| crystal | symmetry | system | method | remark | result | observed |
|---|---|---|---|---|---|---|
| LiCu8Al27As18Se18 | P-4m2 | - | r2SCANh | - | net magnetic moment 0.00 μB/atom | - |
| CaMnCl4 | I4_1/a | - | r2SCAN+U+rVV10 | - | formation energy -2.15 eV/atom | - |
| Mg3TeSe2 | Cmc2_1 | - | r2SCAN+rVV10 | - | net magnetic moment 0.00 μB/atom | - |
| CdSb4Te7 | P-3m1 | - | the study of doping limits (r2SCAN+rVV10, against HSE06's band edges) | - | n-type doping limit below the conduction-band bottom 0.38 eV; p-type doping limit above the valence-band top 0.12 eV | - |
| MgAs2O6 | P-31m | - | hybrid DFT (HSE06) | - | calculated least direct gap 5.41 eV | - |
| InAlSb2 | P-4m2 | - | a search for surface states (r2SCAN+rVV10) | may differ on a face or cut of like energy | calculated reach of empty surface states into the gap 0.26 eV; calculated reach of filled surface states into the gap 0.00 eV; calculated part of the gap that surface states fill 0.26 eV | - |
| Sc2GeO2 | I4/mmm | - | r2SCAN+rVV10 | - | volume 15.7 Å³/atom | - |
| Pd2Ag (105) | I4/mmm | - | DFT (r2SCAN) | - | work function 4.81 eV | - |
| α-Al2O3 | - | magnesium replacing aluminum | the study of a defect (r2SCAN, along one configuration coordinate) | - | width of the defect's emission band at half its height, at 300 K 0.81 eV; defect's Huang-Rhys factor 18.4 | - |
| Bi3NbO7 | C2221 | - | DFT (r2SCAN) | - | density 8.44 g/cm³; energy above competing phases 17 meV/atom; cohesive energy 4.84 eV/atom | - |
| Mn5Ge | Cmmm | - | r2SCAN+rVV10 | the magnetic order is undecided | net magnetic moment 0.38 μB/atom | - |
| Sn4TeSe3 | Pm | - | r2SCAN+rVV10 | - | net magnetic moment 0.00 μB/atom | - |
| La3NdHf4O14 | R-3m | - | DD-RSH-CAM | 4f levels left out | calculated excess of the least direct gap over the band gap by DD-RSH-CAM 0.02 eV | - |
| orthorhombic SrSnO3 (010) | Pnma | - | r2SCAN+rVV10 | from the mean of two faces 1.8 eV apart; about 1.9 eV more on a face of like energy | semilocal electron affinity 2.67 eV; semilocal ionisation energy 5.38 eV | SrSnO3 (Pnma): ionisation energy = 7.923 eV (film, 11 nm, in situ UPS) |
| (SF6)7(SeF6) | Im-3m | - | hybrid DFT (HSE06) | - | calculated band gap 6.75 eV | - |
| Ba3SiI2 | Fddd | - | hybrid DFT (HSE06) | - | calculated band gap 0.58 eV | - |